DFT results

ordered Sn0.5Ge0.5Se in P3m1 by hybrid DFT (HSE06) => theoretical widest gap in the density of states around E_F 0.385 eV, theoretical energy of the lowest unoccupied state relative to the highest occupied state 0.385 eV
zinc-blende CdTe in F-43m by CAM-B3LYP => theoretical widest gap in the density of states around E_F 3.986 eV, theoretical energy of the lowest unoccupied state relative to the highest occupied state 3.986 eV; vs observed: band gap 1.45 eV (cubic)
cesium sodium mercury sulfide CsNaHgS2 in Cmme by hybrid DFT (HSE06) => theoretical widest gap in the density of states around E_F 3.436 eV, theoretical energy of the lowest unoccupied state relative to the highest occupied state 3.436 eV
Pb3S2Te in P-1 by DFT (LDA) => theoretical widest gap in the density of states around E_F 0.442 eV, theoretical energy of the lowest unoccupied state relative to the highest occupied state 0.442 eV
S2Se3TeZn6 in P-4m2, neutral selenium monovacancy (site 2 of 2), 24 atoms/cell by hybrid DFT (HSE06) => theoretical widest gap in the density of states around E_F 2.024 eV, theoretical energy of the lowest unoccupied state relative to the highest occupied state 2.024 eV
CuGaO6Si2 in R3, neutral oxygen monovacancy (next to 1 Cu and 2 Si), 40 atoms/cell by DFT-PBEsol => theoretical widest gap in the density of states around E_F 0.891 eV, theoretical energy of the lowest unoccupied state relative to the highest occupied state 0.891 eV
pyrochlore KNbO3 by DFT-PBEsol => theoretical widest gap in the density of states around E_F 3.206 eV, theoretical energy of the lowest unoccupied state relative to the highest occupied state 3.206 eV
chromium gallium fluoride CrGaF4 in C2/c, silicon on the gallium site, substituted fraction x = 1/6 by hybrid DFT (HSE06) (remark: doubtful) => theoretical widest gap in the density of states around E_F 1.552 eV
ilmenite-type LiNbO3 in R-3, V substituting for Nb, 1 in 8 by DFT (r2SCAN) => theoretical widest gap in the density of states around E_F 3.504 eV, theoretical energy of the lowest unoccupied state relative to the highest occupied state 3.504 eV; vs observed: undoped LiNbO3 (R3c): optical gap 3.72 eV (single crystal, nominally pure, congruent composition (Li-deficient), optical transmission edge)
Ge7Si5Sn2 in P1, neutral germanium-on-silicon antisite (site 1 of 5), 28 atoms/cell by GW (G0W0@r2SCAN) => theoretical widest gap in the density of states around E_F 0.842 eV, theoretical energy of the lowest unoccupied state relative to the highest occupied state 0.842 eV
ordered Cd0.75Hg0.25S0.5Te0.5 in R3m by hybrid DFT (HSE06) => theoretical widest gap in the density of states around E_F 0.491 eV, theoretical energy of the lowest unoccupied state relative to the highest occupied state 0.491 eV
KThCuS3 in Cmcm, neutral S vacancy (5-fold site), 36-atom cell by DFT (r2SCAN) => theoretical widest gap in the density of states around E_F 1.298 eV, theoretical energy of the lowest unoccupied state relative to the highest occupied state 1.298 eV; vs observed: undoped KThCuS3 (Cmcm): band gap 2.95 eV (optical measurement)